According to r²SCAN+rVV10, K2CaF4 (space group #55) has a formation energy of -3.52 eV/atom.
According to r2SCAN, LaS (space group Pm-3m) has a density of 6.13 g/cm³, an energy above competing phases of 311 meV/atom, a cohesive energy of 5.57 eV/atom and a states at Fermi level of 0.44 per eV per atom. In experiments on LaS (Fm-3m), the density is 5.75 g/cm³ (293 K) and the cohesive energy is 281 kcal/mol (298 K).
According to HSE (33% exact exchange) defect energies in mass-action equations, GeO2 incorporating 25% SnO2 and 10^15.8 gallium atoms per cm³, grown at 1000 °C with anion share 0.9 under a hydrogen pressure of 10^0 bar and subsequently heat-treated at 1000 °C (remark: hydrogen from H2 or its compound with the anion, whichever gives it the lower chemical potential) has a Fermi level at 300 K of 0.614 eV, a log10 of the compensating charge per cm³ of 12.38 and a supersaturation of -1.17 eV.
According to PBEsol, MgO: MgO with 1 B, 1 O and 2 H added, and 2 Mg removed, in charge state −1, structure 49fc36 has an energy from the start of 0.68 eV.
At the r²SCAN+rVV10 level, the (001) surface of SrPb2O2Cl2 (space group C2/m) shows a semilocal electron affinity of 3.33 eV and a semilocal ionisation energy of 6.03 eV.
At the r2SCAN level, CsAgBeS2 (space group #67) shows a formation energy of -1.00 eV/atom.
According to PBE, La2Sb (space group #58) has a volume of 39.4 Å³/atom. When La2Sb (I4/mmm) is measured, the volume is 32.32 Å³/atom (diffraction).
At the r2SCAN level, Rb2ThF6 (space group #71) shows a volume of 19.4 Å³/atom. When Rb2ThF6 (P-62m) is measured, the volume is 17.29 Å³/atom (diffraction).
According to r2SCAN, the (10-10) surface of Nd2MgN2Se (space group P63/mmc) has a surface energy of 0.80 J/m2.
At the HSE06 level, Cu2Al2SeS3 (space group C2) shows a calculated band gap of 2.88 eV.
At the r²SCAN+rVV10 level, YPt2Pb (space group #194) shows a formation energy of -0.85 eV/atom.
According to HSE06, PbGeS2 (space group #4) has a calculated band gap of 1.45 eV.
According to r2SCAN, interstitial He in Ti3Nb2Ga3 (space group P63/mcm) has a binding energy of one added He atom of -1.62 eV, a volume that one added He atom takes up of 8.9 Å³ and a change of the cell's net moment with one He atom added of 0.00 μB.
At the r2SCAN level, SrAlF5 (space group C2/c) shows a density of 3.42 g/cm³ and a cohesive energy of 5.41 eV/atom.
According to DD-r²SCANH with spin-orbit coupling, KBaBiO4 (space group I4mm) has an excess of the least direct gap over the band gap by DD-r2SCANH of 0.39 eV.
According to PBEsol interface line-up with HSE06 oxide band edges, the TiC metal gate on 2.8 nm of HfO2 over 0.4 nm of SiO2 with 3 tantalum atom(s) in the capping plane and with 3 oxygen-plane and 4 contact-plane sites vacant has an effective work function of 4.69 eV.